Calculated properties

Within r²SCAN, Cr3Si-type V₃Ni (-2% uniaxial strain along [111]) is found to have a cell volume per atom of 12.4 Å^3/atom. Within rigid-ion Morse (force field), Mg3ZnO4 (space group Pmmm) (-1% biaxial strain in the (100) plane) is found to have a cell volume per atom of 9.3 Å^3/atom. Within DFT-LDA, rock-salt RbF (space group Fm-3m) is found to have a cell volume per atom of 20.3 Å^3/atom. When it is measured, the volume is 22.43 Å³/atom (diffraction). La₃Zn₂N₃P₂ (space group I4/mmm) was studied in HSE, where its cell volume per atom equals 17.0 Å^3/atom. YAl₂Ga₆ (space group P6/mmm) was studied in r²SCAN, where its cell volume per atom equals 18.3 Å^3/atom. Within r²SCAN+D3(BJ), C₃H₆N₈O₆ (space group P1̄) (at 1 GPa) is found to have a cell volume per atom of 9.3 Å^3/atom. When C3H6N8O6 (P-1) at ambient pressure is measured, the volume is 10.13 Å³/atom (298 K, diffraction). Within PET-MAD-S 1.6+D3(BJ) (machine-learned potential), Cd6S2SeTe3 (space group P3m1) (-2.4% biaxial strain in the (10-10) plane) is found to have a cell volume per atom of 29.4 Å^3/atom. SrMoWS₆ (space group C2/c) was studied in HSE, where its cell volume per atom equals 23.6 Å^3/atom. Within r²SCAN+rVV10, CuAl2-type iron distannide (-0.8% biaxial strain in the (001) plane) (remark: doubtful) is found to have a cell volume per atom of 18.7 Å^3/atom. In the lab, unstrained FeSn2 (I4/mcm) shows a volume of 18.97 Å³/atom (diffraction). ordered Sn₀.₅Ge₀.₅Se₀.₂₅Te₀.₇₅ (space group Pm) was studied in rev-vdW-DF2, where its cell volume per atom equals 28.9 Å^3/atom. Within GGA-PBEsol, Rb₂GeBr₂I₂ (space group I4/mmm) (-1% biaxial strain in the (001) plane) is found to have a cell volume per atom of 37.5 Å^3/atom. Within r²SCAN, CrSn₄C₅ (space group P3m1) is found to have a cell volume per atom of 15.2 Å^3/atom.